Simulation summary

Calculations on NiPt2Cu3 (Pmmm, no. 47) with DFT-PBEsol (remark: without LO-TO splitting) yield a top zone-centre optical mode of 247 cm-1.
With HSE06+D3, we obtain for C2H5F6N2Bi (P2_1/c, no. 14) an effective mass of electrons of 2.14 m₀.
Calculations on RuO4 (C2/c, no. 15) (at 1.5 GPa) with HSE06+D3 yield a theoretical band gap E_g of 3.74 eV.
Calculations on Nb2Pt3 (I4/mmm, no. 139) with BEEF-vdW yield a V/N of 16.4 Å³/atom.
Calculations on Sr3Cu2Zn2As4 (P-3m1, no. 164) (+1.2% biaxial strain in the (0001) plane) with DFT-HSE06 (remark: doubtful) yield a theoretical lowest direct bandgap of 0.460 eV.
Calculations on WHfS2Te2 (P-3m1) (at 3 GPa) with rev-vdW-DF2 yield a V/N of 21.0 Å³/atom.
When SrO (Fm-3m) is measured, the volume is 17.18 Å³/atom (diffraction). Calculations on B2 SrO with DFT-HSE06 yield a V/N of 15.0 Å³/atom.
Calculations on alpha-Zn2V2O7 with DFT-PBEsol (remark: doubtful: it includes the strain energy of another functional's geometry) yield a ΔE_f of -2.15 eV atom⁻¹.
Calculations on LaLuAl2O6 (P-3m1) (at 20 GPa) with DFT-HSE06 yield a theoretical band gap E_g of 5.58 eV.
Calculations on ordered Ca2AsCl0.5I0.5 (R-3m, no. 166) (R-3m order with 20% unlike pairs) with DFT-r2SCAN yield an effective mass of electrons of 1.78 m₀.
Calculations on LiInO2 (R-3m, no. 166) with DFT (LDA) (remark: doubtful: the cell is unstable against strain in DFT) yield a C11 of 186.5 GPa, a C12 of 70.24 GPa, a C13 of 58.37 GPa, a C33 of 267.8 GPa and a C44 of -15.79 GPa.
Calculations on Fe2Pd (P-3m1) with HSE12 yield a V/N of 14.0 Å³/atom.